Simulation summary

[r²SCAN] CsAu (Pnma): theoretical band gap = 0.8 eV [lab value: CsAu (Pm-3m): band gap 2.5 eV]
[r²SCAN] Ba4CuRuO8 (C2/m): E_form = -2.2 eV per atom
[r²SCAN+U] Rb3Ni2AuF9 (P4/mmm): E_form = -2.4 eV per atom
[r²SCAN] SrRhC2 (Amm2): G-modulus = 26 GPa, tensile modulus = 73 GPa
[r²SCAN+U] Rb2CoF4 (I4/mmm): crystal density = 4.33 g cm⁻³, energy above the lowest-energy combination of other phases = -10 meV per atom
[HSE06] TlRu(SO4)2 (C2/m): volume per atom = 15 Å3/atom
[r²SCAN+U] BeMnSiO4 (I-4): site magnetic moment (max.) = 4.16 μ_B, magnetisation μ_0M = 0.00 T, energy gain of the FM state over the most stable alternative spin configuration = -7.1 meV per magnetic atom
[r²SCAN] BaRu2Sb2 (I4/mmm), no spin: G-modulus = 35 GPa, tensile modulus = 88 GPa